Simulation summary

1. scheelite-type CaMoO$_4$: optB88-vdW volume 13.1 Å³ per atom [observed: volume = 12.99 Å³/atom (298 K, diffraction)]
2. lacunar spinel AlS$_8$V$_4$ [F-43m, No. 216]: HSEsol volume 17.6 Å³ per atom
3. rutile TiO2 [P42/mnm]: GGA-PBEsol volume 10.3 Å³ per atom [observed: volume = 10.40 Å³/atom (diffraction)]
4. orthorhombic Co$_2$Si: LDA volume 10.0 Å³ per atom [observed: volume = 10.89 Å³/atom (diffraction)]
5. Ag$_2$Gd [I4/mmm, No. 139]: r²SCAN+D3 volume 21.2 Å³ per atom [observed: volume = 21.84 Å³/atom (diffraction)]
6. NiPr [Cmcm, No. 63]: r²SCAN volume 22.3 Å³ per atom [observed: volume = 22.06 Å³/atom (diffraction)]
7. Cs$_2$PdSe$_8$ [I4$_1$/acd, No. 142]: r²SCAN volume 34.7 Å³ per atom
8. Al$_3$U [Pm-3m, No. 221]: GGA-PBE volume 19.5 Å³ per atom [observed: volume = 19.23 Å³/atom (diffraction)]